First-principles data

vdW-DF-cx predicts that Ta2O5 (Cmmm) (+1.2% biaxial strain in the (100) plane) has a V/N of 14 Å3/atom. Experimentally, unstrained Ta2O5 (Pmmm) has a volume of 12.73 Å³/atom (diffraction).
mBEEF gives Mg2Hf4CN (P-3m1) (on the lattice of Mg2Ti4CN) an electronic density of states near the Fermi level (within about 0.2 eV) of 0.653 states/eV per atom.
PET-MAD-S 1.6 (machine-learned potential) gives HfNb$_{3}$C$_{2}$N$_{2}$ (No. 47) (remark: without LO-TO splitting) a highest Γ-point phonon frequency of 616 cm^-1.
GGA-PBEsol predicts that InGaSb$_{2}$ (No. 25) has a formation enthalpy of 0.0 eV atom⁻¹.
PET-OMAD-S (machine-learned potential) gives CaCu$_{2}$SiS$_{4}$ (No. 121) a formation enthalpy of -0.9 eV atom⁻¹.
MACE-MPA-0 (machine-learned potential) predicts that Sc4SnB2Se (P-6m2) has a C44 of 49.52 GPa, a ν (Hill average) of 0.283, a polycrystalline P-wave velocity of 5.264 km s⁻¹, a polycrystalline transverse sound velocity of 2.897 km s⁻¹ and a θ$_{D}$ from elastic constants of 360.0 K.
GGA-PBEsol predicts that AgCuPS$_{4}$ (No. 82) has a frequency of the lowest Γ-point optical mode (negative values denote imaginary frequencies) of 53.45 cm^-1.
WC predicts that GaAl5P3As3 (P3m1) has a m$_{e}$* of 0.35 m₀.
r²SCAN predicts that CsCuS (No. 63) (+2.4% uniaxial strain along [010], other dimensions held) has a static dielectric constant ε$_{0}$ of 7.
LDA predicts that In2Sb2SeSTe4 (Cm) has a V/N of 28 Å3/atom.
GGA-PBEsol predicts that LaNi$_{2}$PN (No. 63) has a polycrystalline transverse sound velocity of 3.511 km s⁻¹ and a θ$_{D}$ from elastic constants of 490.4 K.
Tersoff (force field) predicts that wurtzite BeO (P63mc) (+2.4% uniaxial strain along [1-100]) has a V/N of 8 Å3/atom. In the lab, unstrained BeO (P63mc) shows a volume of 6.90 Å³/atom (diffraction).
r²SCAN-L predicts that PdSbAs (Pmn21) (+0.8% biaxial strain in the (001) plane) has an electronic density of states near the Fermi level (within about 0.2 eV) of 0.405 states/eV per atom, an E(ε) − E(0) of 1.506 meV per atom and a mean in-plane normal stress in the tension-positive convention of 1.404 GPa.
HSE06 predicts that Pt$_{2}$B (No. 140) (on the lattice of Co2B) has an electronic density of states near the Fermi level (within about 0.4 eV) of 0.236 states/eV per atom and a Γ-point frequency of the computational cell's topmost phonon branch of 681.2 cm^-1.
TASK predicts that Mg$_{3}$HgSe$_{4}$ (No. 215) has a hole conductivity effective mass (directional harmonic mean) of 0.537 m₀.
r²SCAN gives MgCd$_{2}$Sn (No. 123) (on the lattice of MgAg2Sn) a frequency of the lowest Γ-point optical mode (negative values denote imaginary frequencies) of 81.63 cm^-1, a ρ$_{ab}$ (phonon-limited, 300 K) of 5.338 micro-ohm cm, a phonon resistivity ρ$_{ph}$ parallel to c at T = 300 K of 4.608 micro-ohm cm, an electron-phonon coupling strength λ of 0.372 and an electron MFP at 300 K of 18.84 nm.